First-principles data

Sb2O3 in Fdd2, on the lattice of Au2O3 by PBEsol → electron band mass 0.24 m₀
hexagonal boron nitride, +2.4% strain applied along the [11-20] axis by rev-vdW-DF2 → cell length c 6.555 Å, density ρ 2.263 g/cm³, mean nearest-neighbor separation 1.449 Å, min. B–1NN distance 1.449 Å, distance from boron to the furthest atom in its first coordination sphere 1.470 Å, mean transverse normal strain -0.207 %; vs measured: unstrained BN (h-BN, P63/mmc): density = 2.27 g/cm³; unstrained BN (hexagonal (B12), P63/mmc): a = 2.51, c = 6.7 Å
HfGe3O8 in Immm, no. 71 by HSE06 → calculated E_g (direct) 3.098 eV
alpha-sodium aluminum dioxide in R-3m, no. 166, +1.2% isotropic strain within the (0001) plane by GLLB-SC → hole eff. mass (directional harmonic avg.) 2.949 m₀
cubic perovskite barium zirconium oxide by HSE06@PBE → calculated band gap E_g 5.0 eV; vs measured: band gap = 5.02 eV (powder, diffuse reflectance)
C14 TaCr2 by PBEsol → DOS within ~0.4 eV of E_F 1.005 states/eV per atom
CrMoN2 in P4/mmm by SevenNet-l3i5 (machine-learned potential) (remark: without LO-TO splitting) → highest-frequency Γ mode without LO–TO splitting 487 1/cm
TlTi5S8 in C2/m, +2.4% biaxial strain in the (001) plane by optB88-vdW → DOS within ~0.4 eV of E_F 0.685 states/eV per atom
beta-TaRu by AM05 → heat of formation -0.2 eV atom⁻¹
rock-salt silver monochloride in Fm-3m, no. 225 by PBEsol → a-axis lattice constant 5.445 Å, density ρ 5.898 g/cm³, mean nearest-neighbor separation 2.722 Å, min. Cl–1NN distance 2.722 Å, distance from chlorine to the furthest atom in its first coordination sphere 2.722 Å; vs measured: a = 5.549 Å (chlorargyrite, rock salt, 299 K, X-ray diffraction), density = 5.571 g/cm³ (chlorargyrite, rock salt, 299 K, X-ray diffraction)
Hf5SnN6 in C2/m, no. 12 by PET-OMat-S (machine-learned potential) → compression modulus 212 GPa
RuPdNiSi6 in Imm2, no. 44 by PET-OMat-S (machine-learned potential) (remark: without LO-TO splitting) → highest-frequency Γ mode without LO–TO splitting 371 1/cm
1T-PtS2 in P-3m1, on the lattice of PtSe2 by PBE+D3(BJ) → mean nearest-neighbor separation 2.450 Å, average distance from the S site to its 3 nearest neighbors 2.450 Å
MnFeCo2Pt2Ni2 in P4/mmm, no. 123, +2.4% (001) biaxial strain, out-of-plane dimension fixed by PBE → DOS within ~0.4 eV of E_F 0.987 states/eV per atom, spin polarisation in the vicinity of the Fermi level -33.74 %, maximum site-projected spin moment 3.439 μ_B, E_strained − E_unstrained 17.29 meV/atom, average in-plane normal stress (+ tensile, − compressive) 8.695 GPa
ordered W0.5Mo1.5N in Imm2, no. 44 by LDA → average volume per atom 12 A^3/atom
NdCoO3 in Pm-3m by PBEsol → average volume per atom 10 A^3/atom; vs measured: volume = 10.72 Å³/atom (diffraction)